{"compound": "orthorhombic Al5ZnHf6", "space_group": "#65", "method": "PBEsol", "V/N [Å3/atom]": 18}
{"compound": "cubic WS3", "space_group": "#221", "system": "-0.5% [111] uniaxial strain", "method": "LDA", "remark": "doubtful: the k-mesh, or the interpolation on it, may be too coarse", "V/N [Å3/atom]": 25}
{"compound": "hexagonal Na2Ag2GeSn", "space_group": "#187", "method": "SevenNet-l3i5 (machine-learned potential)", "V/N [Å3/atom]": 22}
{"compound": "monoclinic Co2W", "space_group": "#12", "method": "HSE06", "V/N [Å3/atom]": 12}
{"compound": "CsAlTe2", "space_group": "Immm", "system": "at 4 GPa", "method": "r2SCAN", "V/N [Å3/atom]": 34}
{"compound": "tetragonal IrBa2O4", "space_group": "#139", "system": "-0.8% (100) biaxial strain", "method": "PET-MAD-S 1.6 (machine-learned potential)", "V/N [Å3/atom]": 15}
{"compound": "MnRh2Si", "space_group": "Fm-3m", "method": "SevenNet-0 (machine-learned potential)", "V/N [Å3/atom]": 13}
{"compound": "Mg2Zn2S3Se", "space_group": "R3m", "method": "PBEsol", "V/N [Å3/atom]": 22}
{"compound": "ZrNbGaC", "space_group": "P-6m2", "system": "P-6m2 order with 0% unlike pairs", "method": "r²SCAN+rVV10", "V/N [Å3/atom]": 16}
{"compound": "AgNaIn2Te4", "space_group": "I-42m", "method": "r2SCAN", "V/N [Å3/atom]": 36}
{"compound": "rhombohedral MoCu2Cl6", "space_group": "#148", "system": "+1.5% (0001) biaxial strain", "method": "r²SCAN+D3(BJ)", "V/N [Å3/atom]": 22}
{"compound": "rhombohedral Ge5Si2C7", "space_group": "#160", "method": "rev-vdW-DF2", "V/N [Å3/atom]": 12}
{"compound": "Cs3H2F", "space_group": "I4/mmm", "method": "PET-MAD-S 1.6 (machine-learned potential)", "V/N [Å3/atom]": 30}
{"compound": "tetragonal GaKGeO4", "space_group": "#82", "system": "ordered I-4 structure with 100% unlike-atom pairs", "method": "MACE-MPA-0 (machine-learned potential)", "V/N [Å3/atom]": 17}
{"compound": "trigonal RuSrTeO6", "space_group": "#163", "method": "PBEsol", "V/N [Å3/atom]": 14}
{"compound": "HgSiSe", "space_group": "P3m1", "method": "PBEsol", "V/N [Å3/atom]": 22}
{"compound": "ReNiSn", "space_group": "F-43m", "method": "PET-OMat-S (machine-learned potential)", "V/N [Å3/atom]": 17}
{"compound": "keatite (SiO2)", "space_group": "#96", "experiment": "volume 13.22 Å³/atom (293 K, diffraction)", "method": "PET-OMat-S (machine-learned potential)", "V/N [Å3/atom]": 15}
{"compound": "trigonal Al10WTi", "space_group": "#149", "system": "+1% (0001) biaxial strain", "method": "r2SCAN", "remark": "doubtful", "V/N [Å3/atom]": 16}
{"compound": "tetragonal NiMn3Y2Si4", "space_group": "#115", "method": "PET-OMat-S (machine-learned potential)", "V/N [Å3/atom]": 15}
{"compound": "triclinic C7H7ClO4", "space_group": "#2", "system": "P = 1 GPa", "experiment": "C7H7ClO4 (P-1) at ambient pressure: volume 10.36 Å³/atom (120 K, diffraction)", "method": "PET-MAD-S 1.6+D3(BJ) (machine-learned potential)", "V/N [Å3/atom]": 9}
{"compound": "Sn7S2Se2Te3", "space_group": "R-3m", "system": "-1.2% biaxial strain in the (0001) plane", "method": "SG4", "V/N [Å3/atom]": 27}
{"compound": "monoclinic ReW2TaS8", "space_group": "#8", "system": "+2% [001] uniaxial strain", "method": "r²SCAN+D3(BJ)", "V/N [Å3/atom]": 18}
{"compound": "trigonal ZrP2O6H2", "space_group": "#164", "system": "+1.6% (0001) biaxial strain", "experiment": "unstrained ZrP2O6H2 (P-3m1): volume 12.89 Å³/atom (diffraction)", "method": "rev-vdW-DF2", "V/N [Å3/atom]": 13}
{"compound": "tetragonal La2OS2", "space_group": "#129", "method": "HSE06+D3(BJ)", "V/N [Å3/atom]": 23}
{"compound": "rhombohedral MoS2", "space_group": "#166", "experiment": "MoS2 (R3m): volume 17.68 Å³/atom (diffraction)", "method": "r²SCAN+rVV10", "V/N [Å3/atom]": 20}
{"compound": "tetragonal PtEuGe3", "space_group": "#107", "experiment": "volume 20.05 Å³/atom (293 K, diffraction)", "method": "MACE-MPA-0 (machine-learned potential)", "V/N [Å3/atom]": 21}
{"compound": "C14 Cr2Ti", "system": "-2.25% (10-10) biaxial strain", "experiment": "unstrained Cr2Ti (P63/mmc): volume 14.05 Å³/atom (diffraction)", "method": "CHGNet 0.3.0 (machine-learned potential)", "V/N [Å3/atom]": 13}
{"compound": "BaLiZnAl", "space_group": "R3m", "method": "GAM", "V/N [Å3/atom]": 26}
{"compound": "orthorhombic GaB3P2Sb2", "space_group": "#38", "method": "HISS", "V/N [Å3/atom]": 17}
{"compound": "tetragonal CoFeCaC2", "space_group": "#119", "method": "LDA", "V/N [Å3/atom]": 11}
{"compound": "tetragonal Cu2RhIrMo4", "space_group": "#123", "method": "PET-MAD-S 1.6 (machine-learned potential)", "V/N [Å3/atom]": 14}